Fe2AlB2 (Cmmm): theory against experiment

### Bulk modulus
| source | value | notes |
|---|---|---|
| measured | 162.4 GPa | 298 K, mechanical resonance |
| r²SCAN | 231 GPa | calculated |
| PBEsol | 216 GPa | calculated |

### Volume
| source | value | notes |
|---|---|---|
| measured | 9.28 Å³/atom | diffraction |
| PBE | 9.163 Å³/atom | calculated |
| r²SCAN | 9.06 Å³/atom | calculated |
| PBEsol | 8.897 Å³/atom | calculated |
| SevenNet-l3i5 (machine-learned potential) | 9.245 Å³/atom | calculated |
| CHGNet 0.3.0 (machine-learned potential) | 9.116 Å³/atom | calculated |
| MACE-MPA-0 (machine-learned potential) | 8.648 Å³/atom | calculated |
| PET-OMat-S (machine-learned potential) | 9.05 Å³/atom | calculated |
| HSE06 | 9.05 Å³/atom | calculated |
| rMS-RPBEl | 9.167 Å³/atom | calculated |
| MS-PBEl | 9.124 Å³/atom | calculated |
| OFR2 | 8.988 Å³/atom | calculated |

### Thermal expansion at 300 K
| source | value | notes |
|---|---|---|
| measured | 13.5 10⁻⁶/K | polycrystal, 295 to 1348 K, dilatometry |
| r²SCAN | 7.2 10⁻⁶/K | calculated |

### Shear modulus
| source | value | notes |
|---|---|---|
| measured | 107.7 GPa | 298 K, mechanical resonance |
| r²SCAN | 157 GPa | calculated |
| PBEsol | 132 GPa | calculated |

### Net moment
| source | value | notes |
|---|---|---|
| measured | 0.48 μB/atom | at 2 K, by magnetometry, on a single crystal |
| measured | 0.5 μB | saturation moment per atom, orthorhombic AlFe2B2 type, powder, SQUID magnetometry |
| LDA (VWN) | 0.455 μB/atom | calculated |
| SCAN | 0.579 μB/atom | calculated |
| optB88-vdW | 0.474 μB/atom | calculated |
| MVS | 0.651 μB/atom | calculated |
| r²SCAN | 0.598 μB/atom | calculated |
| LDA | 0.461 μB/atom | calculated |
| r2SCAN+rVV10 | 0.586 μB/atom | calculated |
| MS-PBEl | 0.579 μB/atom | calculated |
| OFR2 | 0.549 μB/atom | calculated |
| HSE06 | 0.62 μB/atom | calculated |
| WC | 0.519 μB/atom | calculated |
| PBE | 0.527 μB/atom | calculated |
| TM | 0.529 μB/atom | calculated |
| PBEsol | 0.471 μB/atom | calculated |

### Resistivity at 300 K
| source | value | notes |
|---|---|---|
| measured | 230 μΩ cm | polycrystal, 295 K |
| phonons alone in PBEsol, with the spins held in order, at 300 K | 31.77 μΩ cm | calculated |
| PBEsol | 32 μΩ cm | calculated |

### Poisson's ratio
| source | value | notes |
|---|---|---|
| measured | 0.23 | polycrystal, 298 K, resonance |
| r²SCAN | 0.22 | calculated |

### Young's modulus
| source | value | notes |
|---|---|---|
| measured | 264.5 GPa | 298 K, mechanical resonance |
| r²SCAN | 383 GPa | calculated |
| PBEsol | 328 GPa | calculated |

### Band gap
| source | value | notes |
|---|---|---|
| measured | 0 eV | metallic, no gap |
| r²SCAN | 0.00 eV | calculated |
| HSE06 | 0.00 eV | calculated |
| rMS-RPBEl | 0.00 eV | calculated |
| revPBE | 0.00 eV | calculated |
| LDA | 0.00 eV | calculated |
| TASK | 0.00 eV | calculated |
| optB88-vdW | 0.00 eV | calculated |
| WC | 0.00 eV | calculated |
| TM | 0.00 eV | calculated |
| PBE | 0.00 eV | calculated |
| r2SCAN+rVV10 | 0.00 eV | calculated |
| r2SCAN+SOC | 0.00 eV | calculated |
| MVS | 0.00 eV | calculated |
| PBEsol | 0.00 eV | calculated |